Simulation summary

ZnRhSi2 (No. 129), +3% strain applied along the [010] axis by PET-OMAD-S (machine-learned potential) => atomic volume 14.3 A^3/atom
PbTiP2O8 (C2/m) by MACE-MPA-0 (machine-learned potential) => atomic volume 13.8 A^3/atom
V4Fe5Ge (No. 123) by PET-OMat-S (machine-learned potential) => atomic volume 11.9 A^3/atom
InAlP2 (No. 115), +1% strain applied along the [001] axis by MACE-MPA-0 (machine-learned potential) => atomic volume 23.6 A^3/atom
Mg3CdHf4Co6 (No. 6) by HSE06 => atomic volume 15.9 A^3/atom
RuPt3 (No. 129), at 2.5 gigapascals by PET-OMAD-S (machine-learned potential) => atomic volume 14.4 A^3/atom
CaCu2In (No. 166) by PBEsol => atomic volume 20.3 A^3/atom
Rb2LiCdF6 (No. 225), (001) biaxial strain, ε = -1% by optB88-vdW => atomic volume 15.1 A^3/atom
UCo2Ge2 (No. 139), (001) biaxial strain, ε = +2.4% by SevenNet-l3i5 (machine-learned potential) => atomic volume 16.0 A^3/atom; vs experiment: unstrained UCo2Ge2 (I4/mmm): volume = 15.81 Å³/atom (diffraction)
In4B3P3As4 (No. 160), at 4.5 gigapascals by SevenNet-0 (machine-learned potential) (remark: doubtful: it relaxed to a cell whose proportions differ from the given one's by over 8%) => atomic volume 18.9 A^3/atom
Cd2Zn3Se3Te2 (No. 160), at 0.5 gigapascals by r2SCAN => atomic volume 27.2 A^3/atom
Ga3Al5As8 (Cm), +2.25% uniaxial strain along [001] by PBEsol => atomic volume 23.1 A^3/atom
Co4PtNi (No. 25) by BEEF-vdW => atomic volume 12.0 A^3/atom
TiBi4 (No. 72) by HSE06+D3(BJ) => atomic volume 26.1 A^3/atom
C10H20MgO12 (No. 2), at 1.5 gigapascals by HSE06+D3(BJ) => atomic volume 8.0 A^3/atom; vs experiment: C10H20MgO12 (P-1) at ambient pressure: volume = 8.84 Å³/atom (296 K, diffraction)
In2SnTe (I-42d) by r2SCAN => atomic volume 36.5 A^3/atom
Sc2Ni6B (Fm-3m), +0.8% uniaxial strain along [110] by PET-OMat-S (machine-learned potential) => atomic volume 12.0 A^3/atom
Zr4CuIn3 (No. 123) by r2SCAN => atomic volume 20.7 A^3/atom
CdTa2Mo (No. 123) by vdW-DF-C09 => atomic volume 17.6 A^3/atom
RbCrS2O8 (P-3) by PBEsol => atomic volume 13.9 A^3/atom
RuNiAg5Al (Pmm2) by PBEsol => atomic volume 15.2 A^3/atom
K2PtBr6 (potassium hexabromoplatinate) (No. 128), (001) biaxial strain, ε = +2.25% by PET-OMAD-S (machine-learned potential) => atomic volume 30.4 A^3/atom; vs experiment: unstrained K2PtBr6 (Fm-3m): volume = 30.80 Å³/atom (diffraction)
C2H6Cl5TaTe (No. 36) by r²SCAN+D3(BJ) => atomic volume 17.5 A^3/atom; vs experiment: volume = 17.25 Å³/atom (100 K, diffraction)
La4PtO8 (No. 65) by PBEsol => atomic volume 14.1 A^3/atom
CuCN2 (copper(II) carbodiimide) (No. 166) by WC => atomic volume 9.9 A^3/atom; vs experiment: CuCN2 (Cmcm): volume = 10.86 Å³/atom (diffraction)
Ga4NP2As (No. 156), P3m1 atomic arrangement with 30% mixed pairs by r2SCAN => atomic volume 18.6 A^3/atom
Ta2Mn4FeIr (Pm) by r2SCAN (remark: not the ground state; doubtful) => atomic volume 14.6 A^3/atom
Sc4RuCo2Zn (No. 166) by HSEsol => atomic volume 15.6 A^3/atom
Pd5Zn4Al (No. 123) by PET-OMAD-S (machine-learned potential) => atomic volume 13.8 A^3/atom
Pb2AlNbO6 (No. 225) by HSE06 => atomic volume 12.0 A^3/atom
VPd2Au (No. 63) by HISS (remark: not the ground state; doubtful) => atomic volume 16.1 A^3/atom
Mg3Y3RhCuZn (No. 189) by r2SCAN => atomic volume 21.5 A^3/atom